DFT results

Crystal, Space group, System, Theory, Remark, Result, measured
Rb₂LiOCl, P4/mmm, -, DFT (LDA), -, electron band mass 0.39 m_e, -
fluorite-type SrCl2, Fm-3m, -, PET-MAD-S 1.6 (machine-learned potential), -, formation energy per atom -2.88 eV per atom, "formation enthalpy -828 kJ/mol (standard enthalpy, from Born-Haber cycle data)"
CsKSbF₆, P3m1, -, MS-PBEl, doubtful: it relaxed to a cell whose proportions differ from the given one's by over 8%, DOS within ~0.2 eV of E_F 0.516 states/eV per atom, -
In2Al3GaP4Sb2, Cm, -, DFT (LDA), doubtful: it includes the strain energy of another functional's geometry, formation energy per atom -0.26 eV per atom, -
RbScZnBrCl₅, P1, -, DFT-r2SCAN, doubtful, electron band mass 2.09 m_e, -
ordered Sc₀.₂₅In₀.₂₅Al₀.₅N, R-3m, external pressure of 7.5 GPa, SOGGA, -, theoretical direct band gap 2.289 eV, -
CoAl₇, P2/m, -, SCAN, -, DOS within ~0.2 eV of E_F 0.419 states/eV per atom, -
Hf₂TiRu₃Fe₃Sn₃, Imm2, lattice fixed to that of Hf₂TiRu₃Fe₃Ge₃, DFT-HSE06, -, theoretical direct band gap 1.222 eV, -
h-magnesia, -, (11-20) plane strained biaxially by -1.5%, TPSSh, -, theoretical band gap 4.43 eV, "unstrained MgO (Fm-3m): band gap 7.7 eV (direct, optical)"
Ba₂Er₂O₅, C2/m, "+2.25% (010) biaxial strain, out-of-plane dimension fixed", DFT-HSE06, -, maximum spin magnetic moment on a single atom 2.968 μ_B, -
KCa2TaO5, Immm, -, CAM-B3LYP, -, theoretical direct band gap 8.125 eV; arithmetic mean of the Voigt and Reuss shear moduli 62.99 GPa; modulus of elasticity (Hill average) 161.2 GPa; ν_H 0.280; longitudinal sound speed in the polycrystalline material 6.505 km s⁻¹; transverse elastic wave velocity in the polycrystal 3.597 km s⁻¹, -
In5GaAs3PSb2, P1, -, DFT-HSE06, -, average volume per atom 29.0 Å³/atom, -
Rb₄H₃I, Pm-3m, -, DFT-PBEsol, -, transverse elastic wave velocity in the polycrystal 1.601 km s⁻¹; Debye temperature from elastic constants 159.3 K, -
Ag₃NbS₃Se, R3m, -, PET-OMat-S (machine-learned potential), -, arithmetic mean of the Voigt and Reuss shear moduli 11.98 GPa; modulus of elasticity (Hill average) 30.77 GPa; elastic constant C11 39.08 GPa; elastic constant C12 14.53 GPa; elastic constant C13 18.23 GPa; elastic constant C33 33.59 GPa, -
AuAg₄Sn, C2/m, -, HSEsol, -, theoretical band gap 0.00 eV, -
dititanium nitride (Ti₂N), R-3m, -, TPSS, -, formation energy per atom -1.28 eV per atom, Ti2N (P42/mnm): formation enthalpy -397.4 kJ/mol (handbook value quoted as experimental)